Calculated properties

We ran optPBE-vdW on MoTlOCl4 in C2, monoclinic and found that its volume is 25.1 Å³/atom.
We ran GGA-PBEsol on Y2CN2O2 in P-3m1, trigonal (+3% biaxial strain in the (0001) plane) and found that its lowest optical phonon at the zone centre (negative if imaginary) is 121.6 cm⁻¹, its mean lattice thermal conductivity at 300 K is 5.548 W/(m K), its lattice thermal conductivity across the c axis at 300 K is 6.237 W/(m K), its lattice thermal conductivity along the c axis at 300 K is 4.170 W/(m K) and its mean lattice thermal conductivity at 300 K with a single isotope of each element is 5.549 W/(m K).
We ran r²SCAN on LiZn2AlSe4 in I-42m, tetragonal and found that its mean electron effective mass is 0.19 m_e.
When CsLi2TeBr in I4mm, tetragonal is calculated with LDA, the formation energy is -1.41 eV/atom.
Measurements on unstrained MnNi3 (Pm-3m) find an ordered moment of 3.15 μB (for Mn, atomically ordered alloy, approximate value). We ran TPSS on L12 MnNi3 (-1% uniaxial strain along [110]) and found that its density of states within about 0.2 eV of the Fermi level is 0.842 states/eV per atom, its mean Fermi velocity is 3.013 10⁵ m/s, its spin polarisation near the Fermi level is 4.20 % and its largest spin moment on one atom is 3.320 μB.
When PtZn2Ga in P4/mmm, tetragonal is calculated with vdW-DF3-opt1, the density of states within about 0.2 eV of the Fermi level is 0.237 states/eV per atom.
We ran PET-OMat-S (machine-learned potential) on rock-salt CaSe in Fm-3m and found that its volume is 26.6 Å³/atom.
Measurements on unstrained InTaO4 (P2/c) find a highest zone-centre phonon of 829 cm⁻¹ (powder, Raman scattering). We ran GGA-PBEsol on wolframite InTaO4 (-0.5% biaxial strain in the (001) plane) (remark: without LO-TO splitting) and found that its highest zone-center phonon frequency is 808 cm-1.